Computed values

Y$_{5}$AlN$_{6}$ (Cmmm), on the lattice of Sc5AlN6 by DFT (LDA) => density of states within about 0.4 eV of the Fermi level 0.103 states/eV per atom
SrInO$_{3}$ (Pm-3m) by TPSS => density of states within about 0.4 eV of the Fermi level 0.791 states/eV per atom
NbWO$_{4}$ (P-42$_{1}$m) by DFT-r2SCAN => density of states within about 0.4 eV of the Fermi level 0.341 states/eV per atom
super-Cmcm indium antimonide by DFT-HSE06 => density of states within about 0.4 eV of the Fermi level 0.301 states/eV per atom
Hf$_{4}$IrAg (P4/mmm) by BLYP => density of states within about 0.4 eV of the Fermi level 0.597 states/eV per atom
Sn$_{4}$SiGe$_{5}$ (Imm2) by DFT-r2SCAN => density of states within about 0.4 eV of the Fermi level 0.073 states/eV per atom, highest zone-centre vibration of the computed cell 357.2 cm⁻¹, energy of mixing from Sn2Si3 and Sn2Ge3 in the Imm2 structure -0.297 meV/atom
Ba$_{8}$SbP$_{3}$ (Amm2) by r²SCAN+SOC (remark: doubtful) => density of states within about 0.4 eV of the Fermi level 0.482 states/eV per atom
TaWMo2Si8 (Pmmm) by HSEsol => density of states within about 0.4 eV of the Fermi level 0.168 states/eV per atom
CoPd$_{2}$Al$_{3}$ (P-3m1) by LDA (VWN) => density of states within about 0.4 eV of the Fermi level 0.546 states/eV per atom
Pb$_{3}$Ge$_{5}$ (Pmm2) by WC => density of states within about 0.4 eV of the Fermi level 0.215 states/eV per atom
LaTi$_{2}$PdRh (Fmm2) by DFT-PBEsol (remark: doubtful: it relaxed to a cell whose proportions differ from the given one's by over 8%) => density of states within about 0.4 eV of the Fermi level 0.876 states/eV per atom, highest zone-centre vibration of the computed cell 309.7 cm⁻¹, energy of mixing from LaTi2Rh2 and LaTi2Pd2 in the I4/mmm structure -14.68 meV/atom
CoPt (Pmma) by DFT (LDA) (remark: not the ground state) => density of states within about 0.4 eV of the Fermi level 1.612 states/eV per atom, largest spin moment on one atom 1.771 μB; vs expt.: CoPt (P4/mmm): ordered moment 1.7 μB (for Co, on a powder)
Mg$_{2}$Y$_{6}$Ga$_{3}$Si (I4mm), -2.4% biaxial strain in the (001) plane, other dimensions held by SCAN => density of states within about 0.4 eV of the Fermi level 0.584 states/eV per atom
GdCo$_{3}$Pt$_{2}$ (P6/mmm) by DFT-HSE06 => density of states within about 0.4 eV of the Fermi level 0.382 states/eV per atom, spin polarisation near the Fermi level -9.25 %, largest spin moment on one atom 6.960 μB
SrPt$_{4}$O$_{8}$ (R-3m) by DFT-HSE06 => density of states within about 0.4 eV of the Fermi level 0.517 states/eV per atom
BaAu (P6$_{3}$/mmc) by optB88-vdW => density of states within about 0.4 eV of the Fermi level 0.600 states/eV per atom, highest zone-centre vibration of the computed cell 116.6 cm⁻¹